Simulation summary

[rev-vdW-DF2] TaWN2 in P-6m2, (11-20) surface, 5.8 Å film: computed band gap = 0.0 eV
[rev-vdW-DF2] orthorhombic Pb2Sr2O3S in Fmm2, neutral oxygen-site vacancy (V_O) (site 1 of 2), 32-atom cell, chemical potentials of the pure elements: formation energy = 3.6 eV
[PBEsol+D3(BJ)] epsilon-GaSe, atomically thin sheet, number of layers: 3: ionization potential = 5.3 eV [measured: GaSe (P-6m2): ionisation energy = 5.4 eV (ultraviolet photoemission in ultrahigh vacuum)]
[WC] hexagonal NbS2 in P63/mmc, atomically thin sheet, number of layers: 2: work function = 6.2 eV